Computed values

crystal, symmetry, case, method, remark, result, lab value
BiScO3, "R3c, #161", -, GW (G0W0@PBEsol), -, "theoretical direct gap Eg,dir 4.085 eV", -
W2MoSi6, C222, -0.5% uniaxial strain along [001], r2SCAN+rVV10, -, "strain energy 0.398 meV/atom; uniaxial stress (+ tensile, − compressive) -1.932 GPa", -
Y2In2AlN5, "Imm2, #44", at 3 GPa, PBE, -, volume 12.7 Å³ per atom, -
thortveitite-type In2Ge2O7, "C2/m, #12", +1.2% biaxial strain in the (010) plane, HSE06@PBE, -, "theoretical direct gap Eg,dir 3.368 eV", unstrained In2Ge2O7 (C2/m): band gap 4.43 eV
HgCdC2O6, "R-3, #148", -, MACE-MPA-0 (machine-learned potential), -, elastic stiffness c44 14.71 GPa; νH 0.392; aggregate compressional wave velocity VP 4.266 km/s; vt (polycrystal) 1.795 km/s; θD from the mean sound velocity 260.7 K, -
Li3SbNi2O6, "C2/c, #15", -, PBEsol+U, -, highest spin magnetic moment among all atomic sites 1.687 μ_B, "Li3SbNi2O6 (C2/m): ordered moment 1.62 μB (for Ni, low-temperature neutron powder diffraction)"
Mg2HfGeO6, R3, -, PBE, -, density ρ 6.058 g/cm³; ⟨dNN⟩ 1.979 Å; lattice parameter a 5.182 Å; c-axis lattice parameter 13.99 Å; average Hf-site bond length (6 nearest neighbors) 2.099 Å, -
FePt2Ni3, "P4/mmm, #123", +2% biaxial strain in the (001) plane, PBEsol, -, perpendicular strain ε⊥ along the (001) normal -2.959 %, -
InN, F-43m, -2% uniaxial strain along [111], PBE, -, lowest zone-centre optic mode frequency (negative when imaginary) 442.1 cm^-1, -
ZrTiSn2S8, "C2/m, #12", -, MS2, doubtful: it includes the strain energy of another functional's geometry, E_f -0.99 eV per atom, -
orthorhombic SnSe, "Pnma, #62", -1.6% biaxial strain in the (100) plane, rev-vdW-DF2, -, lowest zone-centre optic mode frequency (negative when imaginary) 27.62 cm^-1, -
delta-TiH2, "Fm-3m, #225", -2.4% uniaxial strain along [111], LDA, -, "electronic density of states near the Fermi level (within about 0.2 eV) 0.508 states/eV per atom; average Fermi velocity 2.075 10⁵ m/s; strain energy -1.009 meV/atom; uniaxial stress (+ tensile, − compressive) 0.457 GPa", -
MgZn2S2Se, "P3m1, #156", -, PBE, -, volume 22.3 Å³ per atom, -
Ta2Nb2CN3, "I4/mmm, #139", at 5 GPa, r2SCAN, -, volume 10.7 Å³ per atom, -
NiCl2, -, "two-dimensional crystal, -1.2% biaxial strain in its plane", r2SCAN, -, ionization potential (IP) 7.22 eV, -
BaZrPCl, R3m, -, PBEsol, -, electronic density of states near the Fermi level (within about 0.2 eV) 0.422 states/eV per atom; average Fermi velocity 2.969 10⁵ m/s, -
ScInGa2S6, "R3, #146", -, WC, -, average electron effective mass 0.39 m0, -
corundum (Al2O3), -, at 15 GPa, PBEsol, -, lattice parameter a 4.691 Å; c-axis lattice parameter 12.76 Å; density ρ 4.177 g/cm³; ⟨dNN⟩ 1.828 Å; smallest first-neighbour distance of oxygen 1.828 Å; longest center-to-vertex distance in the O coordination polyhedron 1.939 Å, "Al2O3 (hexagonal, R-3c) at ambient pressure: density 3.99 g/cm³ (298 K); Al2O3 (trigonal, R-3c) at ambient pressure: a = 4.759, c = 12.991 Å (300 K)"
monoclinic Na2CO3, -, -, PBE, -, volume 12.0 Å³ per atom, "volume 11.56 Å³/atom (295 K, diffraction)"
ScAl3C3, P63/mmc, +2.25% biaxial strain in the (0001) plane, r2SCAN, -, strain energy 16.15 meV/atom; mean in-plane stress σ∥ (positive = tensile) 9.604 GPa, -
CdHgS2, R3m, -2.4% biaxial strain in the (0001) plane, r2SCAN, -, perpendicular strain ε⊥ along the (0001) normal 2.305 %, -
VCoNiSi3, "R3m, #160", +3.6% uniaxial strain along [0001], PET-OMat-S (machine-learned potential), -, "strain energy 9.462 meV/atom; uniaxial stress (+ tensile, − compressive) 6.321 GPa", -
BiO2, "P4_2/mnm, #136", -, PET-OMat-S (machine-learned potential), -, volume 16.0 Å³ per atom, "BiO2 (P21/m): volume 23.80 Å³/atom (298 K, diffraction)"
MnCoNi6, "P4/mmm, #123", +1% uniaxial strain along [001], PBEsol, -, net magnetization 1.08 Bohr magnetons per atom, -